FeNi (R-3m) was studied in r²SCAN, where its net spin moment equals 1.7 μB per atom. Experiment gives FeNi (alloy, Fm-3m) a saturation moment per atom of 1.64 μB (magnetic induction).

TiNbO4 (titanium niobium oxide) (I-4m2) (+2.4% (001) biaxial strain) was studied in CHGNet 0.3.0 (machine-learned potential), where its volume per atom equals 13 Å^3/atom.

Within r²SCAN, HfSnSi2O8 (I-4m2) (constrained to the HfGeSi2O8 lattice) is found to have a calculated Eg (direct) of 4.423 eV.

MnAs2O6 (P-31m) (uniaxial strain ε = -2.4% along [11-20]) was studied in PBE+U, where its net spin moment equals 0.6 μB per atom.

ordered TiSi0.5Ge0.5 (C2/m) was studied in GGA-PBEsol, where its lattice parameter a equals 5.666 Å, its unit-cell edge length b equals 7.536 Å, its c-axis length equals 2.835 Å, its density equals 5.478 g/cc, its nearest-neighbor distance averaged over all atoms equals 2.616 Å and its conventional unit cell angle β equals 100.3 °.

TaWCO (P3m1) was studied in PET-OMAD-S (machine-learned potential), where its stiffness matrix element C11 equals 272.5 GPa, its stiffness matrix element C12 equals 176.3 GPa, its stiffness matrix element C13 equals 224.9 GPa, its stiffness matrix element C33 equals 481.2 GPa and its stiffness matrix element C44 equals -26.02 GPa.

Within GGA-PBE, ordered Ga0.2Al0.8P (I-4m2) is found to have an ε(0) of 11.

A two-dimensional structure of BiSbSeTe2 was studied in GGA-PBE, where its electron effective mass m* equals 0.10 mₑ.

Within GGA-PBE, alpha-Na2IrO3 (uniaxial strain ε = +2.25% along [100]) is found to have a maximum distance from Ir to its first-shell neighbors of 2.074 Å and an average transverse strain of -0.660 %.

Within GGA-PBEsol, ZrS (zirconium sulfide) (P4/nmm) (+2% (100) biaxial strain) is found to have a volume per atom of 18 Å^3/atom. Experiment gives unstrained ZrS (P4/nmm) a volume of 19.88 Å³/atom (diffraction).

LaYSc2O6 (lanthanum yttrium scandium oxide) (Cm) (+2.25% strain along [100], no Poisson relaxation) was studied in HSE, where its calculated Eg (direct) equals 4.904 eV.

InGa2As2Sb (P3m1) (+2% biaxial strain in the (10-10) plane, other dimensions held) was studied in MACE-MPA-0 (machine-learned potential), where its strain energy equals 7.986 meV/atom and its direction-averaged in-plane stress σip (positive for tension) equals 2.198 GPa.

Within HSE03, HfSi5C6 (P3m1) is found to have a calculated Eg (direct) of 1.868 eV.

Within Stillinger-Weber (force field), a two-dimensional structure of WS2 (tungsten sulfide) (remark: without LO-TO splitting) is found to have a highest-frequency Γ mode without LO–TO splitting of 486 cm-1.

HfZrSi2O8 (I-4m2) (+1.6% (001) biaxial strain) was studied in GGA-PBE (remark: doubtful), where its hole conductivity effective mass (directional harmonic mean) equals 2.329 mₑ.

ScNbO4 (scandium niobium oxide) (P-4m2) was studied in B3LYP, where its calculated Eg (direct) equals 3.800 eV. Experimentally, ScNbO4 (monoclinic wolframite-type, P2/c) has a band gap of 4.8 eV (powder, UV-vis diffuse reflectance).